At the r2SCAN+D4 level, the (102) surface of emplectite (BiCuS2) shows an E_surf of 0.5 J m⁻².
According to r²SCAN, the (010) surface of Cd2TaNbO7 (Imma, no. 74) has an E_surf of 1.1 J m⁻².
At the r2SCAN+rVV10 level, In15GaN16 (P-42m) shows a magnetic moment per atom of 0.0 μB per atom.
In experiments on SrRuO3 (Pnma), the volume is 12.08 Å³/atom (diffraction). At the r²SCAN level, SrRuO3 (Cmcm) shows an average volume per atom of 13 Å3/atom.
According to r2SCAN+rVV10, against HSE06's band edges, a Li dopant on a Zn site in Zn3Se2S (Cmc21, no. 36) has an energy separation between the deepest defect level and the nearest band edge of 0.19 eV and a dopant acceptor level above the VBM of 0.19 eV.
At the r2SCANh level, Ni9O14 (P-1) shows a calculated minimum direct band gap of 1.70 eV, a crystallographic density Dx of 5.99 g/cm^3 and a formation energy with respect to competing phases of 76 meV/atom.
At the r²SCAN level, Ta36AuSi17C18 (P-6m2) shows a crystallographic density Dx of 12.40 g/cm^3.
At the r²SCAN level, Ag7CuMnGa7O8S8 (P1, no. 1) (remark: the magnetic order is undecided) shows a magnetic moment per atom of 0.1 μB per atom.
At the HSEsol level, Mg27Cd8SnTe36 (Pm, no. 6) shows a formation enthalpy of -0.9 eV atom⁻¹.
According to GGA-PBEsol, Nb2VC3 (P4/nmm, no. 129) has a crystallographic density Dx of 7.29 g/cm^3, a formation energy with respect to competing phases of 85 meV/atom and a N(EF) of 0.44 per eV per atom.
According to r2SCAN+rVV10, the neutral Zn vacancy in Ti4PdZn (P4/mmm, no. 123) (Zn-rich) has a formation enthalpy of 1.9 eV.
According to r2SCAN+rVV10, the (110) surface of Rb2PdTe2 (Immm, no. 71) has a VBM depth below vacuum of 3.5 eV.